DFT results

When layered perovskite Nd2Ti2O7 is calculated with r2SCAN+D4, the energy of formation is -3.65 eV per atom. We ran revPBE on Cs2HgCl4 (space group Pnma) and found that its theoretical band gap is 3.14 eV. When FeB-type YPt (space group Pnma) is calculated with revPBE+D3, the lattice constant a is 6.868 Å, the lattice constant b is 4.494 Å and the lattice constant c is 5.499 Å. When CdCl2-type NiI2 is calculated with GGA-PBEsol (remark: of the electrons alone, at long wavelengths), the refractive index is 4.45 and the birefringence is 0.872. When CsDyCdSe3 (space group Cmcm) is calculated with vdW-DF-cx, the volume is 30.5 Å³ per atom. In experiments on it, the volume is 31.00 Å³/atom (153 K, diffraction). We ran OFR2 on bismuthinite (Bi2S3) and found that its bulk modulus is 33 GPa. Experimentally, it has a bulk modulus of 36.6 GPa (pressure-volume equation of state). When Cr2GaC (space group P63/mmc) is calculated with HSE06+D3, the energy of formation is -0.02 eV per atom. We ran GGA-PBE on Ba3InS4Cl (space group I4/mcm) and found that its lattice constant c is 14.547 Å. Experimentally, it has a = 8.361, c = 14.381 Å (296 K, diffraction). When hausmannite (Mn3O4) is calculated with r2SCAN+D3 (remark: D3 may have made this false), the energy of formation is -2.12 eV per atom. Experimentally, it has a formation enthalpy of -1387.8 kJ/mol (hausmannite, 298 K). We ran r²SCAN on Tl4Nb2S11 (space group P-1) and found that its cohesive energy is 3.83 eV per atom. When rutile ZnF2 is calculated with r2SCAN+D4, the static permittivity is 7.5. We ran optB88-vdW on Cs2CdGe3Se8 (space group P212121) and found that its energy of formation is -0.65 eV per atom. When fluorite CaF2 is calculated with r2SCAN0, the lattice constant a is 5.419 Å. As measured, it has a = 5.463 Å (cubic, 300 K). When CrOCl (space group Pmmn) is calculated with r2SCANh, the isotropic shear modulus is 26.9 GPa, the isotropic Young's modulus is 65.1 GPa, the isotropic Poisson's ratio is 0.210, the elastic constant C11 is 189 GPa, the elastic constant C12 is 32.0 GPa and the elastic constant C13 is 6.4 GPa. When monoclinic Cu2GeS3 (r2SCAN-optimized structure) is calculated with HSE06 with spin-orbit coupling, the theoretical least direct gap is 1.19 eV. When it is measured, the band gap is 1.65 eV (powder, 295 K, quantum-efficiency edge). When K3B6O10Cl (space group R3m) is calculated with MS2, the lattice constant a is 10.056 Å and the lattice constant c is 8.881 Å. As measured, it has a = 10.062, c = 8.836 Å (293 K, diffraction).